First-principles data

formula & space group & case & method & remark & result & expt. \\
\hline
Ca2AgAuAs2 & P-6m2 & - & GGA-PBEsol & - & second-order elastic constant C33 72.70 GPa; second-order elastic constant C44 27.11 GPa; polycrystalline Poisson's ratio ν (Hill average) 0.283; polycrystalline longitudinal sound velocity 4.014 km/s; v_t (polycrystal) 2.209 km/s; Θ_D (elastic) 262.8 K & - \\
tetragonal Sr2CoWO6 & - & - & r²SCAN & not the ground state & a 5.504 Å; c-axis lattice parameter 8.153 Å; ρ 6.912 g/cm^3; average nearest-neighbor distance 2.068 Å; separation of the closest pair of atoms 1.918 Å & a = 5.582, c = 7.982 Å (powder XRD) \\
ordered Cd0.5Hg0.5Te (11-20) & P3m1 & slab thickness = 4.6 Å & HSE & - & surface energy per unit area 0.12 J/m² & - \\
UCu2P2O10 & C2/m & neutral P-on-Cu antisite, 30-atom cell & r²SCAN & doubtful & total spin magnetic moment of the cell 0.378 μ_B; maximum atom-resolved spin moment 0.695 μ_B & - \\
InAlO3 (11-20) & R3c & slab thickness = 10.3 Å & HSE & - & ionization potential (IP) 7.56 eV & - \\
Na3ScBr6 (0001) & P-31c & slab thickness = 12.9 Å & OFR2 & doubtful: it includes the strain energy of another functional's geometry & surface energy per unit area 0.09 J/m² & - \\
CoVO4 (001) & C2/m & slab thickness = 11.8 Å & GGA-PBEsol & doubtful: the gap is so narrow that the bands may be crossed or inverted & theoretical band gap 0.03 eV & - \\
HfTi2C (100) & Cmmm & slab thickness = 9.2 Å & r²SCAN & - & mean density of states in a window of roughly ±0.2 eV centred on E_F 0.976 states/eV per atom & - \\
ordered PtSe1.6Te0.4 & P3m1 & - & OFR2 & - & mean density of states in a window of roughly ±0.4 eV centred on E_F 0.326 states/eV per atom & - \\
HgZn2SeTe2 & Pm & - & PET-OMAD-S (machine-learned potential) & - & formation energy from the elements -0.35 eV atom⁻¹ & - \\
Bi3AsTe3 & P21/m & - & GGA-PBEsol & - & bulk modulus 31 GPa & - \\
Au2Sb (0001) & P63/mmc & slab thickness = 4.3 Å & r²SCAN+SOC & - & surface energy per unit area 1.24 J/m² & - \\
Ru5Pt4 & I4/mmm & Cu_Pt center, 1 out of 12 & r²SCAN+rVV10 & - & mean density of states in a window of roughly ±0.4 eV centred on E_F 0.954 states/eV per atom & - \\
Ti3TaNb2GeSi2 & Amm2 & - & r²SCAN & - & bulk modulus 178 GPa & - \\
CuPSe (001) & Pnma & slab thickness = 5.4 Å & GGA-PBEsol & - & WF 4.87 eV & - \\
CaMg2Hg3O6 & C2/m & - & HSE & - & bulk modulus 90 GPa & - \\
TaPt2 & - & (001)-oriented slab, ca. 10 Å thick, outermost platinum exchanged for silver & r²SCAN & - & WF 4.92 eV & - \\
ordered Hf0.8Ti0.2C & - & (100)-oriented slab, ~7 Å thick ({310} of the parent cubic lattice) & SOGGA & - & mean density of states in a window of roughly ±0.2 eV centred on E_F 0.124 states/eV per atom & - \\
Ag15In4Sn & P4/mmm & V_In^0 center (site 1 of 2), periodic cell with 40 atoms & r²SCAN+rVV10 & - & mean density of states in a window of roughly ±0.4 eV centred on E_F 0.287 states/eV per atom & - \\
MoMnIrSi & F-43m & - & r²SCAN & doubtful & formation energy from the elements -0.46 eV atom⁻¹ & - \\
ScPd7P2 & I4/mmm & V_Pd^0 center (4-fold site), relative to the pure elements, supercell of 30 atoms & N12 & doubtful: it includes the strain energy of another functional's geometry & formation energy E_f 1.43 eV & - \\
Ca2HgI4 & R-3m & - & LDA & - & V/N 37.2 Å3/atom & - \\
Pb3SnSe4 & I4/mmm & (100) surface, 9.1 Å film & HISS & doubtful: it includes the strain energy of another functional's geometry & surface energy per unit area 0.26 J/m² & - \\
AgCd2AlSe4 (100) & I-42m & slab thickness = 15.0 Å & HSE & - & electron affinity (EA) 4.83 eV & - \\